First-principles data

Compound, Symmetry, System, measured, Theory, Remark, Theoretical smallest direct gap [eV]
Ba2SnBi2, Cmc2_1, "(1 0 0) surface, film thickness 9.4 Å", -, HISS, -, 0.890
LaYO2Te, I4mm, -, -, DFT-HSE06, -, 3.084
CdAlCl4, P-1, "ultrathin sheet, 1L", -, r²SCAN+D3(BJ), -, 3.828
LaGaSe2, Cmcm, "(1 1 0) surface, film thickness 8.2 Å", -, DFT-HSE06, doubtful, 0.340
Cs3F2Cl, P-3m1, "(10-10) surface, film thickness 3.8 Å", -, PBEsol+D3(BJ), doubtful, 4.592
beta-CsBiS2, P2_1/c, "(0 0 1) surface, film thickness 7.2 Å", "bulk CsBiS2 (β, CsSbS2 type, P21/c): band gap 1.43 eV", DFT-r2SCAN, -, 2.234
SrTe, P6_3/mmc, "(10-10) surface, film thickness 15.9 Å", bulk SrTe (Fm-3m): smallest direct gap 3.6 eV (optical spectroscopy), DFT-HSE06, -, 2.593
Na2AgAsS4, I-4, -, -, DFT-HSE06, -, 2.386
Ca2Ti3O8, C2/m, "(1 1 0) surface, film thickness 15.7 Å", -, DFT-PBEsol, -, 2.804
clinopyroxene CaZnGe2O6, C2/c, "(0 0 1) surface, film thickness 5.2 Å", -, EV93, -, 2.540
As2SSe2, R-3m, "ultrathin sheet, 2 ML", -, HSE06+D3, -, 1.219
BeO, F-43m, "(110) surface, 8.1 Å film", "bulk BeO (wurtzite, P63mc): band gap 10.5 eV (approximate value)", HISS, -, 8.214
In3PAs2, Imm2, "(100) surface, 8.5 Å film", "bulk In3PAs2 (alloy, F-43m): band gap 0.7 eV (0 K, transmission edge and photoluminescence)", DFT-PBEsol, -, 0.981
Ca2HfPbO6, P21/c, "(010) surface, 11.6 Å film", -, r²SCAN+rVV10, -, 2.374
TaMoReSe6, Cm, "ultrathin sheet, 1L", -, r²SCAN+rVV10, -, 1.142
NaIO3, Pnma, -, -, SCAN+rVV10, -, 4.438
LaTaO4, I4_1/a, -, -, DFT-HSE06, -, 6.436
ordered Cd0.4Zn0.6S0.2Se0.8, C2, "(1 0 0) surface, film thickness 18.2 Å", -, DFT-HSE06, -, 1.691
ordered CdS0.75Te0.25, Cm, -, -, BLYP, -, 0.500
ordered GaP0.2Sb0.8, Imm2, -, -, DFT-HSE06, -, 0.684
HfS2, R-3m, "ultrathin sheet, 3 ML", -, r²SCAN+rVV10, -, 2.305
lizardite-1T (Mg3H4Si2O9), -, -, -, HSE12, -, 6.852
Rh2MoO6, P4_2/mnm, "(0 0 1) surface, film thickness 18.0 Å", -, HISS, doubtful, 1.148
CsHgFCl2, P21/m, "(010) surface, 4.5 Å film", -, DFT-PBEsol, "doubtful: the cells may differ in a second way, such as a distortion that only some of them made, so their differences needn't come from the stated change", 3.491